First-principles data

Calculations on Pt4Te3Se5 (space group Pm) with r2SCAN yield a cell volume per atom of 22.6 A^3/atom. With r2SCAN+D3(BJ), we obtain for C8H14O4 (space group No. 1) ((010) in-plane biaxial strain of +0.5%) a cell volume per atom of 8.1 A^3/atom. Experimentally, unstrained C8H14O4 (P1) has a volume of 8.53 Å³/atom (296 K, diffraction). Calculations on Ca2SnN2 (space group No. 12) with MS0 yield a density of states within about 0.2 eV of the Fermi energy of 0.114 states/eV per atom. With r2SCAN+rVV10, we obtain for Nb2Pt (space group P4/nmm) a cell volume per atom of 17.1 A^3/atom. With PBEsol, we obtain for CrPt4Ni3 (space group I4/mmm) (-3.6% uniaxial strain along [001], other dimensions held) an E(ε) − E(0) of 18.81 meV per atom and an applied uniaxial stress (σ > 0 for tension) of -13.02 GPa. With EV93, we obtain for Ba2PbBr3I3 (space group P3) a direction-averaged hole mass mh (harmonic mean) of 1.773 m_0. Calculations on LuCu6Se8 (space group No. 225) with r2SCAN yield a cell volume per atom of 26.1 A^3/atom. With PBEsol, we obtain for LuInO3 (space group No. 161) (using the LuBiO3 cell parameters) a me* of 0.27 m_0. With Stillinger-Weber (force field), we obtain for Zn7Se6Te (space group No. 160) a Hill-averaged shear modulus GH of 30.64 GPa, a VRH-averaged elastic modulus E of 80.52 GPa, an elastic stiffness coefficient c11 of 131.7 GPa, an elastic stiffness coefficient c12 of 58.74 GPa, an elastic stiffness coefficient c13 of 44.16 GPa and an elastic stiffness coefficient c33 of 101.6 GPa. Calculations on PbHg4S5 (space group No. 139) (at a pressure of 2 GPa) with HSE06 yield a calculated band gap of 0.00 eV. Calculations on Ti3VNi4 (space group P4/mmm) with r2SCAN (remark: doubtful: it includes the strain energy of another functional's geometry) yield a ΔHf of -0.24 eV per atom. With r2SCAN+D3(BJ), we obtain for 1T-hafnium ditelluride ([11-20]–[0001] shear strain: +1.2%) a calculated band gap of 0.00 eV. With r2SCAN, we obtain for HfPdAgAl (space group No. 216) a lattice parameter a of 6.467 Å, a theoretical density of 10.31 g/cm^3 and a mean nearest-neighbor separation of 2.800 Å. Calculations on Pb4Po3Te (space group No. 221) with PBEsol yield a Hill-averaged shear modulus GH of 25.18 GPa, a VRH-averaged elastic modulus E of 63.21 GPa, an elastic stiffness coefficient c11 of 120.0 GPa, an elastic stiffness coefficient c12 of 4.63 GPa and an elastic stiffness coefficient c44 of 13.35 GPa. With TM, we obtain for Ni2Cu3Ag3Al2 (space group Pm) a calculated band gap of 0.00 eV. With r2SCAN, we obtain for Ni2AgCu2Al5 (space group No. 12) (under biaxial strain of +2.4% in the (010) plane, other dimensions fixed) a mean nearest-neighbor separation of 2.491 Å, a shortest Ni–neighbor distance in the first coordination shell of 2.428 Å and a longest Ni–neighbour distance in the first coordination sphere of 2.853 Å.